crystal  symmetry  system  method  remark  result  expt.
ferberite (FeWO4)  P2/c, #13  -  r2SCAN+U  -  mass per unit volume 7.46 g/cm^3; formation energy with respect to competing phases -83 meV per atom  density = 7.52 g/cm³ (ferberite (wolframite type), 298 K, X-ray density, X-ray diffraction)
CrIBr2  P1, #1  -  r2SCAN+rVV10  -  E_form -0.92 eV atom⁻¹  CrIBr2 (phase not stated): formation enthalpy = -79 kcal/mol (298 K)
LiMg2InTe4  Pmn21  -  r2SCAN+rVV10  -  E_form -0.88 eV atom⁻¹  -
CaHg2I2  P-3m1  -  DD-RSH-CAM with spin-orbit coupling  -  calculated DD-RSH-CAM direct–fundamental gap difference E_g,dir − E_g 1.01 eV  -
NaBiO3  Pnna, #52  -  DFT (r2SCAN)  -  shear modulus G 41.2 GPa; Young modulus 107 GPa  -
BaPbO3  Imma, #74  -  DFT (r2SCAN)  -  E_form -1.92 eV atom⁻¹  -
zinc-blende CoO  -  -  DFT (r2SCAN)  -  mass per unit volume 5.46 g/cm^3; formation energy with respect to competing phases 75 meV per atom; E_coh per atom 4.90 eV atom⁻¹  CoO (Fm-3m): cohesive energy = 911.8 kJ/mol (standard enthalpy of atomisation at 298 K); CoO (phase not stated): density = 6.45 g/cm³ (cubic)
Lu4As2Te3  Immm  -  DFT (r2SCAN)  -  volume 28.2 Å³/atom  -
LaYSb  I4/mmm, #139  no spin  DFT (r2SCAN)  -  mass per unit volume 6.17 g/cm^3; E_coh per atom 4.54 eV atom⁻¹; DOS at the Fermi level 1.39 per eV per atom  -
B1 YSb  -  no spin  DFT (PBE)  -  volume 29.9 Å³/atom  YSb (Fm-3m): volume = 29.28 Å³/atom (diffraction)
Cs3Cr4O12  R3  -  DFT (r2SCAN)  the magnetic order is undecided  maximum magnetic moment on an individual atom 2.28 μ_B; μ_0M_s 0.09 T  -
LaB9  P-3m1  -  DFT (r2SCAN)  -  E_form -0.42 eV atom⁻¹  -
TlBiTe2  P-3m1  -  r2SCAN+rVV10  -  mass per unit volume 7.95 g/cm^3; formation energy with respect to competing phases 7 meV per atom; E_coh per atom 2.82 eV atom⁻¹  TlBiTe2 (R-3m): density = 8.06 g/cm³
CuSO4  P4/n, #85  -  the learned potential PET-MAD, at its own relaxed structure and not DFT's  -  equilibrium volume predicted by a machine-learned interatomic potential 13.13 Å³/atom; MLIP formation energy (MLIP-relaxed structures) -1.102 eV atom⁻¹; ΔE_MLIP vs. competing phases (all phases MLIP-relaxed) 52 meV per atom  CuSO4 (Pnma): volume = 11.27 Å³/atom (100 K, diffraction), formation enthalpy = -771.4 kJ/mol, or -1.333 eV/atom (298 K)
Cs2(N3)Br  P4/mbm, #127  -  r2SCAN+rVV10  -  mass per unit volume 4.03 g/cm^3; formation energy with respect to competing phases -7 meV per atom; E_coh per atom 3.77 eV atom⁻¹  -
Zr6Ta3Mo2C9  I4/mmm, #139  no spin  DFT (r2SCAN)  -  E_form -0.82 eV atom⁻¹  -